Simulation summary

* Hf2ZrC3 (space group P-3m1), (10-10) surface plane, 5.7-Å-thick slab: DFT (PBE) mean nearest-neighbour distance 2.142 Å, separation of the film's two opposite outermost atomic planes 4.346 Å, smallest interatomic separation 2.128 Å
* Rb2S (space group Pnma), (010) surface, 10.1 Å film: PBE+D3 electron affinity χ 0.4 eV
* YPbPS, slab cut parallel to the (110) plane, thickness t ≈ 12 Å (ordered-cell indices): DFT (PBEsol) calculated bandgap 0.0 eV
* NbWMo (space group Fmm2), (0 1 0) surface plane, 4.5-Å-thick slab: DFT-LDA work function φ 4.8 eV
* full-Heusler Co2FeAl: DFT (PBEsol) net magnetization 1.2 μB/atom; vs measured: saturation moment per atom 1.3 μB (Heusler)
* V3C2F (space group P-4m2): DFT (PBE) a-axis lattice constant 2.777 Å, c-axis length 8.083 Å
* Sc4InN5 (space group I4/mmm): r²SCAN+D3(BJ)-ATM hole effective mass (harmonic mean over directions) 0.389 m₀
* Cu (space group Fm-3m): r2SCAN meta-GGA bulk modulus B0 163 GPa; vs measured: bulk modulus 137.8 GPa
* beta-BaZn2As2, (1 0 1) surface plane, 11.7-Å-thick slab: DFT (PBE) ionization potential (IP) 4.3 eV
* Cd3SeTe2 (space group Pm), neutral tellurium antisite on the selenium site (site 2 of 2), 24 atoms per supercell, pure elements as reference: DFT (PBEsol) ΔEf 0.4 eV
* CaFe2Si4O12 (space group C2): WC (remark: not the ground state) maximum site-projected spin moment 4.049 μB
* MgCd (space group Pmma), (1 1 0) surface plane, 5.5-Å-thick slab: DFT (PBE) mean nearest-neighbour distance 2.963 Å, separation of the film's two opposite outermost atomic planes 3.019 Å, smallest interatomic separation 2.961 Å
* ZrTiO4 (space group Pc), (0 1 0) surface plane, 4.9-Å-thick slab: SevenNet-0 (machine-learned potential) surface energy per unit area 0.6 J/m2
* Nb2W2SSe7 (space group Pm): r2SCAN meta-GGA D(E) averaged from about 0.4 eV below to about 0.4 eV above EF 0.374 states/eV per atom
* diamond-cubic Ge (space group Fd-3m), (001) surface, 8.5 Å film, hydrogen-capped: revPBE+D3(BJ) ionization potential (IP) 4.7 eV
* GaScIn2N4 (space group P1): DFT (PBE) (remark: doubtful: the cell and its end members may not have kept one structure) GaIn3N4–GaSc3N4 mixing energy (Cm endmembers as reference) 25.96 meV atom⁻¹
* GaS (space group P-6m2), 2D sheet, 1 layer thick: DFT-LDA calculated bandgap 2.5 eV; vs measured: GaS (hexagonal layered, P63/mmc): optical gap 3.02 eV (few layers, film, 2 layers, UV-visible absorption spectroscopy)
* Cd4ZnTe5 (space group R3m): DFT (PBEsol) volume 33 Å³ per atom
* CdI2-type NiO2, 2D sheet, 1 layer thick: HSEsol calculated Eg (direct) 3.140 eV
* IrCu (space group P-6m2): DFT (PBEsol) a-axis lattice constant 2.655 Å, c-axis length 4.275 Å
* TiSnS2Se2 (space group P3m1): rSCAN D(E) averaged from about 0.4 eV below to about 0.4 eV above EF 0.115 states/eV per atom
* Al4GeO8 (space group C2/m): DFT (PBE) volume 10 Å³ per atom
* HfTaC2 (space group R-3m), (10-10) surface plane, 3.7-Å-thick slab: DFT (PBE) (remark: doubtful: it includes the strain energy of another functional's geometry) surface energy per unit area 3.0 J/m2
* PbSiC2 (space group P-4m2): HSE06 hybrid DFT calculated bandgap 1.9 eV